crystal; space group; system; measured; functional; result
Ta; Fm-3m; -; -; r²SCAN; "density of states within about 0.2 eV of the Fermi level 1.106 states/eV per atom; mean Fermi velocity 5.827 10⁵ m/s"
10H-ZnS; P63mc; +1.5% uniaxial strain along [0001]; "unstrained ZnS (10-layer polytype, P63mc): a = 3.824, c = 31.2 Å (diffraction); unstrained ZnS (phase not stated): density = 4.087 g/cm³ (298 K)"; PBE; "lattice constant a 3.836 Å; lattice constant c 31.92 Å; density 3.979 g/cm³; mean distance to the nearest neighbour 2.360 Å; shortest distance from S to its first shell of neighbours 2.360 Å; longest distance from S to its first shell of neighbours 2.378 Å"
Al2AsSb; R3m; shear strain of +3.6% between the [0001] and [1-100] directions; -; GW (G0W0 from PBE); computed band gap 1.26 eV
BaGeH2O4; I-42d; at p = 6 GPa; -; mBJ; computed band gap 6.94 eV